Task: estimate the DFT-r2SCAN result for HfTiV₄ (F4̄3m).
Answer: lowest optical phonon at the zone centre (negative if imaginary) -151.8 cm⁻¹

Task: estimate the LDA+U result for YCsO₂ (P6₃/mmc).
Answer: volume 19 Å³ per atom

Task: estimate the DFT (LDA) result for TiRu₂Al₃ (Pm).
Answer: formation energy -0.5 eV per atom

Q: What does SevenNet-l3i5 (machine-learned potential) give for BiYF6 (Fm-3m)?
A: The lowest optical phonon at the zone centre (negative if imaginary) is 40.37 cm⁻¹.

Q: What does DFT-r2SCAN give for RuN2 (Pnnm)?
A: The volume is 9 Å³ per atom.

Task: estimate the DFT-PBEsol result for CsRbHfBr₆ (I4̄).
Answer: formation energy -1.8 eV per atom

Task: estimate the BEEF-vdW result for Ca₂Pd₄SiGeP₂ (Amm2).
Answer: density of states within about 0.2 eV of the Fermi level 0.421 states/eV per atom

Task: estimate the AM05 result for Hf₂GaC (P6₃/mmc).
Answer: density of states within about 0.2 eV of the Fermi level 0.293 states/eV per atom

Q: What does PET-OMat-S (machine-learned potential) give for VAu (P4/nmm)?
A: The formation energy is 0.0 eV per atom.

Task: estimate the r2SCAN+rVV10 result for Mo₂Sn₂PtS₁₀ (P3̄m1).
Answer: net magnetic moment 0.0 μB per atom

Q: What does DFT-r2SCAN give for Cs₄K₂Rb₂Se₃S (Fmm2)?
A: The highest zone-centre vibration of the computed cell is 150.1 cm⁻¹ and the energy of mixing from Cs2KRbS2 and Cs2KRbSe2 in the P-4m2 structure is 1.520 meV/atom.

Task: estimate the HISS result for Al₃PAsSb (P3m1).
Answer: volume 24 Å³ per atom

Q: What does OFR2 give for CuAl5 (P-3m1)?
A: The theoretical band gap is 0.0 eV.

Measurements on unstrained Fe3O4 (cubic inverse spinel, Fd-3m) find a highest zone-centre phonon of 668 cm⁻¹ (single crystal, Raman spectroscopy).
Q: What does DFT-r2SCAN give for magnetite (ferrosoferric oxide) (Fd3̄m) (+1.5% [001] uniaxial strain) (remark: without LO-TO splitting)?
A: The highest zone-center phonon frequency is 614 cm⁻¹.

Task: estimate the DFT-HSE06 result for IrNi₃ (Pm3̄m) (remark: doubtful: it includes the strain energy of another functional's geometry).
Answer: formation energy 0.2 eV per atom

Q: What does HSE12s give for tungsten diarsenide (WAs₂) (P6₃/mmc) (remark: without LO-TO splitting)?
A: The highest zone-center phonon frequency is 361 cm⁻¹.

Q: What does DFT-PBEsol give for CsScTe2 (C2/c)?
A: The volume is 43 Å³ per atom.

Q: What does DFT (LDA) give for TeSO6 (R-3) (on the lattice of TeSeO6) (remark: doubtful)?
A: The static dielectric constant is 31.

Task: estimate the DFT-r2SCAN result for CsKBi₂O₄ (C2).
Answer: mean distance from Cs to its 6 nearest neighbours 3.020 Å

Q: What does PET-OMat-S (machine-learned potential) give for LaAg4Al2 (I4/mmm)?
A: The elastic constant C44 is 28.05 GPa, the Poisson's ratio (Hill average) is 0.345, the longitudinal speed of sound in a polycrystal is 3.929 km/s, the transverse speed of sound in a polycrystal is 1.909 km/s and the elastic Debye temperature is 236.6 K.

As measured, unstrained YAlO3 (orthorhombic, Pnma) has a static permittivity of 16 (at 1 MHz).
Task: estimate the DFT-r2SCAN result for yttrium orthoaluminate (YAlO₃) (Imma) (-3% [100] uniaxial strain).
Answer: static dielectric constant 19

Q: What does PET-OMAD-S (machine-learned potential) give for TiCuAl₆ (P4/mmm)?
A: The volume is 15 Å³ per atom.

Task: estimate the MACE-MPA-0 (machine-learned potential) result for SiPtO4 (Cmmm).
Answer: formation energy -1.6 eV per atom

Q: What does DFT-HSE06 give for anti-ThCr2Si2-type La₂BiO₂ (+3.38% [001]/[100] shear strain)?
A: The density of states within about 0.2 eV of the Fermi level is 0.126 states/eV per atom, the energy relative to the unstrained cell is 1.870 meV/atom and the shear stress is 0.753 GPa.

Task: estimate the DFT-PBEsol result for RbBrF6 (R-3m).
Answer: lowest optical phonon at the zone centre (negative if imaginary) -33.62 cm⁻¹

Q: What does DFT-HSE06 give for Cs₂SnPbSb₂ (Pm)?
A: The volume is 42 Å³ per atom.

Q: What does DFT-PBEsol give for chalcopyrite CuBSe₂ (I4̄2d) (biaxially strained by -1.5% in the (100) plane)?
A: The volume is 16 Å³ per atom.

Task: estimate the DFT-HSE06 result for SnBi₂S₂Te₂ (R3m) (remark: doubtful: it includes the strain energy of another functional's geometry).
Answer: formation energy -0.3 eV per atom

Task: estimate the DFT-PBEsol result for Rb₂AuCl (Fm3̄m).
Answer: lowest optical phonon at the zone centre (negative if imaginary) 62.96 cm⁻¹, mean electronic relative permittivity 3.672, long-wavelength refractive index (mean over directions) 1.916 and birefringence (extraordinary less ordinary index) 0.000

Task: estimate the rVV10 result for Pb₂Sc₂STe₄ (R3m) (remark: without LO-TO splitting).
Answer: highest zone-center phonon frequency 227 cm⁻¹

Q: What does DFT-PBEsol give for In₂GaAsBi₂ (I4̄m2)?
A: The volume is 32 Å³ per atom.

Q: What does DFT-r2SCAN give for GaMoO₄F (P4/nmm)?
A: The mean electron effective mass is 1.51 electron masses.